MgGaAlS₄ (Imma) / r²SCAN / number of electrons in occupied 4s states per Ga atom: 1.0 / Ga 4s-band center vs. VBM (occupied states): -7.69 eV / number of electrons in occupied 4p states per Ga atom: 1.6 / number of electrons in occupied 3p states per Al atom: 1.7 / number of electrons in occupied 3p states per S atom: 4.9 / S 3p-band center vs. VBM (occupied states): -2.44 eV
Ba₂MgAg₃Zn₄ (P4̄m2) / r²SCAN / unscreened Drude plasma energy: 4.63 eV / smallest principal value of unscreened ħω_p: 3.73 eV / energy of the lowest plasmon mode: 8.66 eV / −ε_1/ε_2 at 633 nm: 1.4 / solar absorptance at zero transmittance: 26 % / daylight transmittance of a 10 nm film: 39 %
Zr₃Ru₂IrGa₃ (P6̄2m) / r²SCAN / reflectance at 450 nm: 54 % / reflectance at 550 nm: 50 % / reflectance at 633 nm: 45 % / reflectance at 650 nm: 44 %
Hf₆MnFe₅ (Immm) / r²SCAN / number of electrons in occupied 5d states per Hf atom: 3.1 / occupied Hf 5d band center relative to the Fermi level: -2.33 eV / number of electrons in occupied 3d states per Mn atom: 6.0 / occupied Mn 3d band center relative to the Fermi level: -1.09 eV / number of electrons in occupied 3d states per Fe atom: 7.0 / occupied Fe 3d band center relative to the Fermi level: -1.59 eV
YGa₆ (P4/nbm) / r²SCAN / reflectance at 450 nm: 66 % / reflectance at 550 nm: 63 % / reflectance at 633 nm: 66 % / reflectance at 650 nm: 66 %
CdSe (cadmium selenide) (P6₃/m) / r²SCAN+rVV10 / volume per atom: 34.8 Å^3/atom [experiment: CdSe (P63mc): volume = 28.05 Å³/atom (diffraction)]
Ba₂Fe₂As₂N (C2/m) / r²SCAN / energy above the convex hull: 0.0 meV per atom / E_coh per atom: 4.29 eV/atom / mass density: 5.89 g/cm3
Na₂HoWO₄(PO₄) (Ibca) / HSE (remark: 4f levels left out) / theoretical E_gap: 6.47 eV